First-principles data

PBEsol predicts that NbCoRuSi₂ (I4̄m2) has a density of states within about 0.2 eV of the Fermi energy of 0.621 states/eV per atom, a Hill shear modulus of 88.78 GPa, an isotropic Young's modulus in the Voigt–Reuss–Hill (VRH) scheme of 234.7 GPa, a stiffness matrix element C11 of 316.6 GPa, a stiffness matrix element C12 of 152.5 GPa and a stiffness matrix element C13 of 172.2 GPa.
LDA gives Na₂SeS (P6₃mc) (remark: doubtful) a static relative permittivity of 8.8.
r2SCAN predicts that CdHgTe₂ (Pmc2₁) has a ΔEf of -0.37 eV/atom.
PBEsol gives Cd4S3Se (P-4m2) a calculated minimum vertical band gap of 0.819 eV.
PBEsol gives Sn₂Ge₂STe₃ (R3m) a ΔEf of -0.22 eV/atom.
AM05 gives VTi₂W₃ (P4/mmm) a cell volume per atom of 15.0 Å³/atom.
PBEsol0 gives Tl2PdHgBr6 (C2/m) (on the lattice of Tl2PdHgCl6) a calculated minimum vertical band gap of 2.770 eV.
PET-OMAD-S (machine-learned potential) gives MgScCu2 (P63/mmc) a Hill shear modulus of 37.63 GPa, an isotropic Young's modulus in the Voigt–Reuss–Hill (VRH) scheme of 98.29 GPa, a stiffness matrix element C11 of 135.0 GPa, a stiffness matrix element C12 of 62.88 GPa, a stiffness matrix element C13 of 50.13 GPa and a stiffness matrix element C33 of 164.6 GPa.
r2SCAN predicts that FeNi₇ (Fm3̄m) has a density of states within about 0.2 eV of the Fermi energy of 0.863 states/eV per atom, a DOS spin polarization near EF of -72.10 % and a largest local magnetic moment (spin contribution) of 3.163 Bohr magnetons.
r2SCAN predicts that Sr₄Au₄In₃Ag (P1) has a cell volume per atom of 26.4 Å³/atom.
SevenNet-l3i5 (machine-learned potential) predicts that PdTe2 (P-3m1) (-1% uniaxial strain along [11-20]) has a strain energy per atom of 0.337 meV per atom and a uniaxial stress (tension positive) of -0.422 GPa.
PBEsol predicts that Cd₃ZnS₃Te (P3m1) has a cell volume per atom of 25.4 Å³/atom.
PET-OMat-S (machine-learned potential) gives Pb₂Ge₇Si₃ (P3m1) a ΔEf of 0.18 eV/atom.
r2SCAN predicts that Rh₂AlSi₂ (P3̄m1) has a D_calc of 6.683 g/cm3, a mean nearest-neighbor separation of 2.396 Å, an a of 4.109 Å, a lattice constant c of 4.912 Å and an average Rh-site bond length (8 nearest neighbors) of 2.505 Å.
MS-PBEl predicts that CaFeO4 (I-4) (on the lattice of CaRuO4) has a net magnetization of 0.00 μB/atom.
PBEsol gives cubic BaSnO₃ a cell volume per atom of 14.0 Å³/atom. When it is measured, the volume is 13.87 Å³/atom (diffraction).
SG4 predicts that BaAuH₃ (R3m) has a cell volume per atom of 15.1 Å³/atom.
BEEF-vdW predicts that Au2In2PdSb (R3m) has a density of states within about 0.2 eV of the Fermi energy of 0.426 states/eV per atom.
HISS gives Si5C3Ge2 (I-4m2) (+0.8% biaxial strain in the (001) plane) a calculated E_gap of 0.00 eV.
LDA predicts that Ag2In2Se3S (Pm) has a density of states within about 0.4 eV of the Fermi energy of 0.085 states/eV per atom.
r2SCAN predicts that Sr₄Zn (I4/m) (remark: without LO-TO splitting) has an ω_max(Γ) of 110 cm-1.
HSE06 predicts that Zr₄PdAu (P4/mmm) (remark: without LO-TO splitting) has an ω_max(Γ) of 231 cm-1.
RPA@r2SCAN predicts that ZrGeS₂Se₂ (P3̄m1) (remark: doubtful: it includes the strain energy of another functional's geometry) has a ΔEf of -0.96 eV/atom.
SevenNet-0 (machine-learned potential) predicts that Mg₂LaTaO₆ (R3̄) has a cell volume per atom of 13.1 Å³/atom.